Calculated properties

## (0001)-oriented alpha-quartz silicon dioxide surface [P3221], t_film = 10.9 Å
HSE06@PBE results
calculated Eg^dir: 5.722 eV
expt.: bulk SiO2 (P42/mnm): optical gap = 8.75 eV (single crystal, 290 K, optical absorption threshold)

## ordered Mg0.75Cd0.25, (111)-oriented film, thickness ~13 Å, Li replacing the outermost Cd atoms
PBEsol results
average nearest-neighbor distance ⟨dNN⟩: 3.102 Å
vertical height h between the lowest and highest atoms: 10.43 Å
distance from a substituted site to the nearest host atom in the film: 3.115 Å

## K2S [Fm-3m], (111) surface, 4.3 Å film
PBE results
specific surface energy: 0.17 J/m2

## KI [Pm-3m], (110) surface, 15.4 Å film
PBE+SOC results
electron affinity χ: 1.55 eV
expt.: KI (Fm-3m): electron affinity = 1.2 eV

## (0001)-oriented dhcp cobalt surface, t_film = 6.0 Å
PBEsol results
net magnetic moment μ: 1.67 μ_B/atom

## (110)-oriented PbBi surface [P4/mmm], t_film = 10.0 Å
PBE results
remark: doubtful: the k-mesh, or the interpolation on it, may be too coarse
density of states within about 0.2 eV of the Fermi energy: 0.651 states/eV per atom

## epsilon-gallium(II) selenide, 2D sheet, 1 ML
SevenNet-0+D3(BJ) (machine-learned potential) results
enthalpy of formation: -0.52 eV/atom

## ordered Ga0.5Al0.5N [Cm]
PBE0@PBE results
calculated widest band gap in the vicinity of the Fermi level: 4.949 eV
calculated energy gap between occupied and unoccupied states: 4.949 eV

## triniobium tin, (111)-oriented film, thickness ~7 Å, Ga replacing the outermost Sn atoms
PBEsol results
density of states within about 0.2 eV of the Fermi energy: 1.316 states/eV per atom

## ZnIn2 [I4/mcm]
PBEsol results
cell volume per atom: 21.6 Å³/atom

## SnGe2 [P3m1], neutral Sn vacancy (site 1 of 2), 24-atom cell, Sn-rich
PET-OMAD-S (machine-learned potential) results
E_f: 2.26 eV

## (110)-oriented tantala surface [Cmmm], t_film = 11.1 Å
SevenNet-0+D3(BJ) (machine-learned potential) results
specific surface energy: 0.80 J/m2

## ScInAl2N4 [P3m1]
PET-OMat-S+D3(BJ) (machine-learned potential) results
enthalpy of formation: -1.13 eV/atom

## Sb4SSe2Te3 [Cm]
PET-OMat-S+D3(BJ) (machine-learned potential) results
cell volume per atom: 28.5 Å³/atom

## SnGe2SSe2 [P3m1]
PET-OMAD-S (machine-learned potential) results
enthalpy of formation: -0.32 eV/atom

## (0001)-oriented BaPb3 surface [R-3m], t_film = 5.7 Å
PBE results
remark: doubtful: it includes the strain energy of another functional's geometry
specific surface energy: 0.26 J/m2